With DFT (PBEsol), we obtain for Ge₃S₂Se (P3̄m1) an atomic volume of 19.8 Å³ per atom.
Calculations on B₃NPAs (P3m1) with r2SCAN meta-GGA yield a calculated band gap of 0.44 eV.
Calculations on Al3GaP4 (P-43m) (-0.8% biaxial strain in the (111) plane) with DFT (PBEsol) yield a me* of 0.60 m₀.
Calculations on In₃AlN₃As (R3m) with DFT (PBE) (remark: doubtful) yield a density of electronic states g(E) within roughly 0.2 eV on either side of the Fermi level of 0.073 states/eV per atom.
Calculations on tellurium-I ((0001)-plane biaxial strain: -1%) with CHGNet 0.3.0 (machine-learned potential) (remark: doubtful: it relaxed to a cell whose proportions differ from the given one's by over 8%) yield an atomic volume of 37.9 Å³ per atom. Experiment gives unstrained Te (P3121) a volume of 34.00 Å³/atom (diffraction).
Calculations on an atomically thin sheet of CdO (cadmium oxide) with SCAN yield an E_vac − E_CBM of 4.19 eV.
Calculations on Cs6NiO4 (P63mc) with PBE+U yield a formation energy per atom of -1.14 eV atom⁻¹.
With LAK, we obtain for Zr₆NiTe₂ (P6̄2m) (under biaxial strain of +3.6% in the (0001) plane, other dimensions fixed) a density of electronic states g(E) within roughly 0.2 eV on either side of the Fermi level of 0.583 states/eV per atom.
With GFN1-xTB (tight binding), we obtain for an atomically thin sheet of WS₂ (tungsten disulfide) (uniaxial strain of +1.5% parallel to the shortest primitive vector) a density of electronic states g(E) within roughly 0.2 eV on either side of the Fermi level of 0.309 states/eV per atom, an E_strain of 1.802 meV atom⁻¹ and a uniaxial stress (tension positive) of 1.010 N/m.
With PBE+D3, we obtain for Al4Te2SeS (P3m1) (-3% biaxial strain in the (0001) plane) a calculated min. direct gap of 1.333 eV.
Calculations on Rb₂PNO₆ (Pm) with AM05 yield an atomic volume of 19.9 Å³ per atom.
With MACE-MPA-0+D3(BJ) (machine-learned potential), we obtain for LuGa₂AlO₆ (R3) an atomic volume of 10.2 Å³ per atom.
Calculations on BiLuO₃ (P3m1) with DFT (PBE) (remark: doubtful) yield a GH of 28.88 GPa, a Hill Young's modulus EH of 80.78 GPa, a ν_VRH of 0.398, a polycrystalline longitudinal sound velocity of 4.125 km/s, a polycrystalline transverse sound velocity of 1.695 km/s and a Debye temperature from elastic constants of 235.5 K.
With DFT (PBEsol), we obtain for Fe₃Co₂Ni₇ (Pmmm) a density of electronic states g(E) within roughly 0.4 eV on either side of the Fermi level of 0.810 states/eV per atom, a degree of spin polarisation around EF of -57.23 % and a maximum spin magnetic moment on a single atom of 2.827 μ_B.
With PBE+U, we obtain for BaEu₂SiO₅ (I4/mcm) a maximum spin magnetic moment on a single atom of 6.740 μ_B.
Calculations on ZrMn₄Al₈ (I4/mmm) (at p = 8 GPa) with r2SCAN meta-GGA yield an atomic volume of 13.3 Å³ per atom.